First-principles data

compound, space group, case, method, remark, result, experiment
ordered Mg0.5Zn0.5Ga2O4, No. 216, -, HSE06@PBE, -, calculated smallest direct gap 4.382 eV, "Mg0.5Zn0.5Ga2O4 (alloy, spinel, Fd-3m): optical gap = 4.75 eV (single crystal, optical absorption)"
Pd2Co5Fe, No. 156, -, EAM (force field), -, elastic constant C44 51.76 GPa, -
fluorite-type CuAl2, -, +0.5% biaxial strain in the (111) plane, EAM (force field), -, "energy relative to the unstrained cell 0.675 meV/atom; mean in-plane stress, positive in tension 1.428 GPa", -
LaSi2NbO8, No. 119, +0.8% biaxial strain in the (100) plane, PBEsol, -, volume 12 Å³ per atom, -
ordered ZnSn0.5Si0.25Ge0.25N2, No. 1, -1% biaxial strain in the (001) plane, PBE0@PBE, -, calculated band gap 3.1 eV, -
NiAs-type MoN, P63/mmc, at 5 GPa, PBE, -, density of states within about 0.2 eV of the Fermi level 0.476 states/eV per atom; mean Fermi velocity 6.852 10⁵ m/s, -
CoVSi, No. 216, +3% uniaxial strain along [001], AM05, -, volume 13 Å³ per atom, "unstrained CoVSi (Pnma): volume = 12.23 Å³/atom (293 K, diffraction)"
AlAu2BC2, No. 187, -, rev-vdW-DF2, doubtful: it includes the strain energy of another functional's geometry, formation energy 0.8 eV per atom, -
NiCoRuCu, No. 216, -, PBE+rVV10L, -, density of states within about 0.2 eV of the Fermi level 1.067 states/eV per atom; mean Fermi velocity 1.593 10⁵ m/s; spin polarisation near the Fermi level -43.86 %; largest spin moment on one atom 1.966 μB, -
GeSi4C5, P3m1, -, PBEsol, -, calculated smallest direct gap 2.779 eV, -
Hf8C5, No. 166, -2% biaxial strain in the (0001) plane, LDA, -, density of states within about 0.4 eV of the Fermi level 0.428 states/eV per atom, -
LaErPAs, R3m, +0.5% uniaxial strain along [0001], PBE, -, mean transverse strain -0.152 %, -
Zn2Cd4S5Te, No. 156, -, revPBE, -, formation energy -0.7 eV per atom, -
Sb16Te3, No. 166, +2% biaxial strain in the (0001) plane, LDA, -, density of states within about 0.4 eV of the Fermi level 0.227 states/eV per atom, -
Mg2Ni5B2Ge, P4/mbm, -, PBE, -, lattice constant a 8.711 Å; lattice constant c 2.943 Å, -
In3CuCo, No. 156, -, PBE, -, density 8.250 g/cm³; mean distance to the nearest neighbour 2.655 Å; lattice constant a 4.488 Å; lattice constant c 5.388 Å; mean distance from the In site to its first shell of neighbours 2.969 Å, -
W2VN3, No. 155, R32 order with 42% unlike pairs, PBE, doubtful: it includes the strain energy of another functional's geometry, energy relative to the R32 order with 67% unlike pairs 15.64 meV/atom, -
TiO2 (titanium dioxide), No. 227, -, GFN1-xTB (tight binding), -, energy relative to the P6222 structure 9.80 meV/atom, -
In2BP2Sb, No. 107, -, PET-OMat-S (machine-learned potential), -, volume 26 Å³ per atom, -
MnWO4 (manganese tungstate), No. 13, +1.5% biaxial strain in the (100) plane, SevenNet-0 (machine-learned potential), -, volume 12 Å³ per atom, unstrained MnWO4 (P2/c): volume = 11.58 Å³/atom (diffraction)
Ni3Pd, No. 12, +2.4% uniaxial strain along [001], PBE, -, longest distance from Pd to its first shell of neighbours 2.743 Å; mean transverse strain -0.858 %, -
MoReS4, -, sheet, r2SCAN, -, work function 4.5 eV, -
ordered NiGe0.25Si0.75, No. 146, -, SevenNet-l3i5 (machine-learned potential), -, elastic constant C44 24.91 GPa; Poisson's ratio (Hill average) 0.416; longitudinal speed of sound in a polycrystal 5.447 km/s; transverse speed of sound in a polycrystal 2.070 km/s; elastic Debye temperature 306.1 K, -
Al4Cu2NiPt, No. 47, +1% biaxial strain in the (001) plane, MACE-MPA-0 (machine-learned potential), doubtful: it relaxed to a cell whose proportions differ from the given one's by over 8%, volume 13 Å³ per atom, -
Sn2CoFe, No. 10, -, PBE, -, formation energy 0.0 eV per atom, -
ordered Nb0.5Ta0.5Si, No. 123, -, PBEsol, -, formation energy -0.2 eV per atom, -
Ga3SeS2, No. 12, -0.8% biaxial strain in the (010) plane, PBE+D3(BJ), -, longest distance from S to its first shell of neighbours 2.357 Å; strain normal to the (010) plane 0.318 %, -
ordered ZnS0.5Te0.5, No. 115, -0.75% biaxial strain in the (110) plane, rev-vdW-DF2, without LO-TO splitting, highest zone-center phonon 260 cm⁻¹, -
V3Fe2Sr5O14, No. 164, -, r2SCAN, -, magnetic moment 0.4 μB per atom, -
YFeCu, Imma, +1% biaxial strain in the (001) plane, PBE, -, volume 17 Å³ per atom, -
Zn2CdS2Te, No. 44, -, PBE, -, electron effective mass 0.10 electron masses, -
ordered NiSi0.25Ge0.75, No. 6, -1% uniaxial strain along [010], PET-OMAD-S (machine-learned potential), -, "energy relative to the unstrained cell 0.215 meV/atom; uniaxial stress, positive in tension -0.496 GPa", -